Computed values

Calculations on Ga at the Si position in C1 Ge1 Si1 [C2/m, no. 12] (12.5% Ga) with DFT (PBE) yield a cell length a of 11.52 Å, a lattice constant b of 3.366 Å, a c-axis lattice parameter of 5.054 Å, a d_avg (doped site to nearest atom) of 2.051 Å and a relative change in volume per atom of 0.381 %.

With PBE0@PBE, we obtain for an Al1 O4 Ta1(110) slab [C2/m, no. 12] (10.9 Å film) a calculated energy gap of 6.4 eV.

With PBE0, we obtain for Sb at the Si position in As4 Be2 Ge1 Si1 [I-4, no. 82] (1 in 5) (remark: doubtful: the k-mesh, or the interpolation on it, may be too coarse) a calculated max. energy gap near E_F of 1.300 eV.

With DFT (PBEsol), we obtain for Al2 Cu2 Ni3 Rh1 [Fmm2, no. 42] a formation energy per atom of -0.3 eV/atom.

With DFT (PBE), we obtain for ordered Hf0.625Zr0.375Si [C2, no. 5] an average nearest-neighbor distance around Zr (CN = 7) of 2.779 Å and an average nearest-neighbor distance around Hf (CN = 7) of 2.776 Å.

With DFT (PBEsol), we obtain for a Co1 Ge1(110) slab [Pm-3m, no. 221] (8.2 Å film) a total magnetic moment per atom of 0.1 μ_B/atom.

With DFT (r2SCAN), we obtain for an Ag1 Al5 Cu4(010) slab [Cm, no. 8] (6.1 Å film) a mean density of states in a window of roughly ±0.2 eV centred on E_F of 0.293 states/eV per atom.

With DFT (PBEsol), we obtain for ilmenite CdTiO3 [R-3] a cell length a of 5.242 Å, a c-axis lattice parameter of 14.85 Å, a density ρ of 5.873 g/cc, a mean NN distance of 1.950 Å and an average nearest-neighbor distance around Ti (CN = 6) of 1.980 Å. Experiment gives CdTiO3 (R-3) a = 5.26, c = 14.94 Å (E2_2 (ilmenite type)) and a density of 5.8 g/cm³ (ilmenite).

Calculations on Cl substituting for S in Sn2SeS3 [R-3m] (1 in 12) with PET-OMat-S (machine-learned potential) yield an energy of substitution of -0.8 eV.

Calculations on S at the Br position in Br1 Cl2 Li3 [C2/m, no. 12] (1 in 5) with HSE06@PBE yield a calculated max. energy gap near E_F of 4.366 eV, a calculated occupied-unoccupied gap of 1.919 eV, a net spin magnetisation per cell of 1 μB and a largest local spin magnetic moment μ_spin of 0.386 μB.

With DFT (PBEsol), we obtain for the (11-20) surface of wurtzite InN [P63mc] (9.0 Å film) a valence band maximum below the vacuum level of 5.4 eV.

With hybrid DFT (HSE06), we obtain for a (111) slab of cuprite (Cu2O) (9.8 Å film) an electron affinity (EA) of 3.8 eV. Measurements on Cu2O (cuprite, Pn-3m) find an electron affinity of 3.1 eV (300 K, approximate value).

With DFT (LDA), we obtain for a two-dimensional crystal of Hf2 S6 Zr1 [C2/m, no. 12] (2 layers) an electron affinity (EA) of 5.6 eV.

With DFT (r2SCAN), we obtain for an antifluorite K2Te(111) slab (4.8 Å film) a surface energy σ of 0.2 J m-2.

With PBE+D3(BJ), we obtain for tungstenite (WS2) [P63/mmc, no. 194] (under +2.4% of biaxial strain in the (0001) plane) a cell length a of 3.229 Å and a c-axis lattice parameter of 12.03 Å. In experiments on unstrained WS2 (tungstenite, P63/mmc), a = 3.154, c = 12.362 Å.

With PBE+D3(BJ), we obtain for a sheet of PbSnO2 [P4/nmm] (2 layers) a valence band maximum below the vacuum level of 5.2 eV.

With r2SCAN+D3(BJ)-ATM, we obtain for a thin film exposing the (0001) face of Gd2 O3 (about 12 Å thick, with Se for the outermost O) an electron affinity (EA) of 5.4 eV.

Calculations on vanadium at the Cr position in Cr1 O3 [Ama2, no. 40] (25% V) with SCAN yield a net spin magnetisation per cell of 1 μB and a largest local spin magnetic moment μ_spin of 0.411 μB.

Calculations on a Fe2 Pb1 Ru1(110) slab [Fm-3m, no. 225] (4.3 Å film) with DFT (PBE) yield a mean density of states in a window of roughly ±0.2 eV centred on E_F of 1.015 states/eV per atom, a degree of spin polarisation around E_F of -31.27 % and a largest local spin magnetic moment μ_spin of 2.650 μB.

Calculations on a two-dimensional crystal of Bi1 Sb1 Se1 Te2 [C2/m, no. 12] (1 layer) with BLYP+D3(BJ) yield an electron affinity (EA) of 4.1 eV.

With PBE+D3(BJ), we obtain for a two-dimensional crystal of Ce1 Te3 [Cmcm, no. 63] (2 layers) a total magnetic moment per atom of 0.2 μ_B/atom.

With DFT (PBE), we obtain for HfWO4 [Cmmm] a mean density of states in a window of roughly ±0.2 eV centred on E_F of 0.722 states/eV per atom.

Calculations on a two-dimensional crystal of ordered PtS0.5Se1.5 [P2/m, no. 10] (1 layer) with r2SCAN+D3(BJ) yield a cleaving energy of 0.4 J m-2.

Calculations on Cd2 S3 Se2 Te1 Zn4 [Cm, no. 8] with DFT (PBE) yield an electron band mass of 0.10 m₀.

Calculations on NaCl-type CsH with HSE06@PBE yield a calculated energy gap of 3.2 eV. When it is measured, the band gap is 4.4 eV (at zero pressure).

With PBE+D3(BJ), we obtain for a two-dimensional crystal of Hf1 S3 [P21/m, no. 11] (1 layer) a calculated smallest direct gap of 1.147 eV. In experiments on Hf1 S3 (monoclinic ZrSe3-type, P21/m), the smallest direct gap is 2.3 eV (nanostructure, UV-vis-NIR absorption).

With DFT (r2SCAN), we obtain for a neutral N monovacancy (site 4 of 6) in Al1 In2 N3 [Cm, no. 8] (24-atom cell, from the pure elements) a defect formation energy of 1.7 eV.

With optB88-vdW, we obtain for a sheet of TaMoSe4 [C2/m] (2 layers) a calculated energy gap of 0.0 eV.

Calculations on Sn at the Ga position in Ga1 N1 [Cmc21, no. 36] (under -1.2% of biaxial strain in the (11-20) plane, 1 in 16) with PET-OMat-S (machine-learned potential) yield an energy of substitution of 2.3 eV.

With Stillinger-Weber (force field), we obtain for S1 Zn1 [P42/mnm, no. 136] an average volume per atom of 22 Å^3/atom. Experimentally, S1 Zn1 (P63mc) has a volume of 19.81 Å³/atom (diffraction).

Calculations on a rock-salt PbS(001) slab (17.5 Å film) with DFT (PBEsol) (remark: doubtful: it includes the strain energy of another functional's geometry) yield a surface energy σ of 0.2 J m-2.

Calculations on Co1 Fe1 Ni1 [P3m1, no. 156] with DFT (r2SCAN) yield a mean density of states in a window of roughly ±0.4 eV centred on E_F of 0.921 states/eV per atom, a degree of spin polarisation around E_F of -70.94 % and a largest local spin magnetic moment μ_spin of 2.884 μB.